Calculated properties

Ba2Mo2NO5 (No. 123); DFT (r2SCAN); ρ 7.070 g/cc; mean nearest-neighbour (NN) spacing 2.166 Å; unit-cell parameter a 4.037 Å; c 8.080 Å; average distance from the Ba site to its 12 nearest neighbors 2.855 Å
Sr3GeO (Pnma); hybrid DFT (HSE06) (remark: doubtful: the k-mesh, or the interpolation on it, may be too coarse); calculated bandgap 0.86 eV
Mn16SnGe (No. 12), +3.6% uniaxial strain along [010]; TM (remark: doubtful: the average over energy may be far from the value at the Fermi level itself, and can even change the other way); electronic DOS in a window of about ±0.4 eV centered on the Fermi energy 1.182 states/eV per atom
C52H32N6 (P-1), at 1 GPa; rVV10; volume 9.5 Å^3/atom; vs experiment: C52H32N6 (P-1) at ambient pressure: volume = 10.63 Å³/atom (295 K, diffraction)
LaPt2SbAs (No. 129); DFT (r2SCAN); electronic DOS in a window of about ±0.2 eV centered on the Fermi energy 0.296 states/eV per atom
B2 PtAl (Pm-3m); WC; volume 14.4 Å^3/atom
La2FeIr4Ge3 (No. 115); DFT (PBEsol) (remark: not the ground state); electronic DOS in a window of about ±0.2 eV centered on the Fermi energy 0.603 states/eV per atom; electron spin polarization in an energy window around E_F -17.04 %; isotropic shear modulus μ (Hill approximation) 58.91 GPa; VRH-averaged elastic modulus E 158.0 GPa; C11 239.2 GPa; C12 121.8 GPa
LiGeBiS3 (P3m1); hybrid DFT (HSE06); ρ 5.031 g/cc; mean nearest-neighbour (NN) spacing 2.677 Å; unit-cell parameter a 3.899 Å; c 9.647 Å; average distance from the S site to its 6 nearest neighbors 2.772 Å
CuMoSe4 (No. 2); DFT (PBEsol); ρ 6.819 g/cc; mean nearest-neighbour (NN) spacing 2.434 Å; unit-cell parameter a 5.271 Å; unit-cell parameter b 6.280 Å; c 7.018 Å; mean first-shell distance at the Se site 2.489 Å
Ta5Mn4Ni (No. 123), at 4 GPa; DFT (r2SCAN); unit-cell parameter a 3.037 Å; c 15.15 Å; ρ 14.06 g/cc; mean nearest-neighbour (NN) spacing 2.621 Å; shortest bond length from Ta to its first coordination sphere 2.610 Å; largest Ta–ligand distance in the first coordination shell 2.642 Å
MoB (I41/amd), -4.5% uniaxial strain along [001], other dimensions held; DFT (r2SCAN); mean nearest-neighbour (NN) spacing 2.067 Å; shortest bond length from Mo to its first coordination sphere 2.284 Å; largest Mo–ligand distance in the first coordination shell 2.381 Å
NiSeTe (No. 198); PET-OMat-S (machine-learned potential); K_0 78 GPa
PtPd3P (No. 12), +2% biaxial strain in the (001) plane; optB86b-vdW; electronic DOS in a window of about ±0.2 eV centered on the Fermi energy 0.462 states/eV per atom; ΔE vs. the undeformed cell 11.73 meV/atom; mean biaxial stress (tension positive) 6.014 GPa
Sr3Ga3Ge2NbO14 (P321); r²SCAN0; calculated smallest direct gap 6.423 eV
Cs2NiBrCl5 (No. 107), +2.4% biaxial strain in the (001) plane; hybrid DFT (HSE06) (remark: doubtful); harmonic average of the effective mass of holes over crystal directions 1.941 m0
C6Al2Cl10N2S4 (No. 2), at 1 GPa; GLLB-SC (remark: doubtful); harmonic average of the effective mass of holes over crystal directions 4.211 m0